Calculated properties

At the DFT (PBEsol) level, ordered Al<sub>0.25</sub>In<sub>0.75</sub>N (P-43m) shows a mean atomic volume of 14.1 Å³/atom. According to DFT (r2SCAN), ordered Ta<sub>0.5</sub>Nb<sub>0.5</sub>Te<sub>4</sub> (P422) has a mean atomic volume of 30.3 Å³/atom. In experiments on KNaTe (Pnma), the volume is 33.78 Å³/atom (diffraction). According to DFT (PBE), KNaTe (potassium sodium telluride) (Pnma) has a mean atomic volume of 34.8 Å³/atom. According to PBE+D3(BJ), yttrium oxide iodide (P4/nmm) has a mean atomic volume of 23.2 Å³/atom.